At the DD-r2SCANH level, Ir substituting for Zn in ZnWO4 (P2/c) (1 in 4) (remark: doubtful) shows a calculated largest energy gap near the Fermi level of 2.026 eV, a total spin moment per cell of 0.250 Bohr magnetons and a maximum local spin moment of 0.106 Bohr magnetons. At the mBEEF level, In at the Zn position (In_Zn) (site 1 of 2) in Mg2Hg3Zn2Te7 (P1) (site fraction 1/4) shows a calculated largest energy gap near the Fermi level of 0.556 eV and a calculated E_LUMO − E_HOMO of 0.000 eV. According to PBE0, InGaPSb (I2_12_12_1) has a calculated largest energy gap near the Fermi level of 1.560 eV and a calculated E_LUMO − E_HOMO of 1.560 eV. At the r2SCAN0 level, Rh at the Ge position (Rh_Ge) in tetragonal GeO2 (site fraction 1/16) (remark: doubtful) shows a calculated largest energy gap near the Fermi level of 3.024 eV. In experiments on undoped GeO2 (rutile, P42/mnm), the band gap is 4.68 eV. At the BLYP level, CaV2O5 (P2_1/m) (remark: doubtful) shows a calculated largest energy gap near the Fermi level of 2.244 eV. At the HSE level, the neutral Ge vacancy (V_Ge) (site 1 of 5) in SnGe5Se3Te3 (Cm) (36-atom simulation cell) shows a calculated largest energy gap near the Fermi level of 0.790 eV and a calculated E_LUMO − E_HOMO of 0.000 eV. According to HSE, the neutral O vacancy (V_O) (site 2 of 2) in Sc2PbHfO6 (R3) (40-atom simulation cell) has a calculated largest energy gap near the Fermi level of 2.018 eV and a calculated E_LUMO − E_HOMO of 1.941 eV. According to r²SCAN, a neutral O vacancy in SrSc2O4 (Fd-3m) (56-atom cell) has a calculated largest energy gap near the Fermi level of 3.126 eV and a calculated E_LUMO − E_HOMO of 0.841 eV. According to r2SCAN+rVV10, I substituting for S in GeS2 (P42/nmc) (1 in 16) has a calculated largest energy gap near the Fermi level of 1.183 eV and a calculated E_LUMO − E_HOMO of 0.000 eV. When undoped GeS2 (amorphous) is measured, the optical gap is 3.2 eV (298 K, approximate). At the GGA-PBEsol level, Au at the Ag position (Au_Ag) in orthorhombic AgAlO2 (site fraction 1/8) shows a calculated largest energy gap near the Fermi level of 1.027 eV and a calculated E_LUMO − E_HOMO of 1.027 eV. Experiment gives undoped AgAlO2 (Pna21) a band gap of 2.83 eV. At the HSE06+D3(BJ) level, P at the S position (P_S) (6-fold site) in Bi3TeS2 (P-3m1) (site fraction 1/12) shows a calculated largest energy gap near the Fermi level of 0.211 eV and a calculated E_LUMO − E_HOMO of 0.000 eV. At the GGA-PBEsol level, Ga at the Cd position (Ga_Cd) (site 1 of 2) in CdSbO3 (R3) (site fraction 1/8) shows a calculated largest energy gap near the Fermi level of 0.975 eV and a calculated E_LUMO − E_HOMO of 0.000 eV. According to HSE, a neutral P-on-As antisite defect (P_As) (site 2 of 4) in In2Al3PAs4 (P1) (30-atom simulation cell) has a calculated largest energy gap near the Fermi level of 1.947 eV and a calculated E_LUMO − E_HOMO of 1.947 eV. According to HSE, Sr at the Cs position (Sr_Cs) in Cs2NaInH6 (Fm-3m) (site fraction 1/8) has a calculated largest energy gap near the Fermi level of 1.951 eV and a calculated E_LUMO − E_HOMO of 0.000 eV. According to HSE, P substituting for Bi in Na2Li2CaBi2 (R-3m) (1 in 8) has a calculated largest energy gap near the Fermi level of 0.881 eV and a calculated E_LUMO − E_HOMO of 0.881 eV. At the HSE level, Sb at the Te position (Sb_Te) in CsRbHgTe (F-43m) (site fraction 1/8) shows a calculated largest energy gap near the Fermi level of 0.982 eV and a total spin moment per cell of 1 Bohr magnetons. At the HSE12s level, 3R-AgInO2 shows a calculated largest energy gap near the Fermi level of 1.852 eV and a calculated E_LUMO − E_HOMO of 1.852 eV. As measured, it has a band gap of 1.92 eV (α, delafossite). At the M08-HX level, a neutral S-on-Ag antisite defect (S_Ag) in KMgAgS2 (P2/c) (40-atom simulation cell) (remark: doubtful) shows a calculated largest energy gap near the Fermi level of 3.326 eV. At the HSE level, the neutral Rb vacancy (V_Rb) (site 3 of 3) in FrRb3Se2 (P-4m2) (24-atom simulation cell) shows a calculated largest energy gap near the Fermi level of 2.039 eV, a total spin moment per cell of 1 Bohr magnetons and a maximum local spin moment of 0.188 Bohr magnetons. According to GW (G0W0@r2SCAN), GaAl6BN8 (F-43m) has a calculated largest energy gap near the Fermi level of 4.738 eV and a calculated E_LUMO − E_HOMO of 4.738 eV. According to HSE, CsMnTe2 (P-1) has a calculated largest energy gap near the Fermi level of 0.707 eV, a calculated E_LUMO − E_HOMO of 0.101 eV and a maximum local spin moment of 4.294 Bohr magnetons. According to GGA-PBEsol, a neutral Cl-on-S antisite in Gd2SCl4 (C2/c) (28-atom cell) has a calculated largest energy gap near the Fermi level of 2.257 eV and a calculated E_LUMO − E_HOMO of 0.000 eV. At the HSE level, the neutral Pb vacancy (V_Pb) (site 5 of 5) in Pb5SnS5Se (Pm) (24-atom simulation cell) shows a calculated largest energy gap near the Fermi level of 0.609 eV and a calculated E_LUMO − E_HOMO of 0.000 eV. According to r2SCAN+D3(BJ)-ATM, Cd6S5Se (C222) has a calculated largest energy gap near the Fermi level of 1.462 eV and a calculated E_LUMO − E_HOMO of 1.462 eV.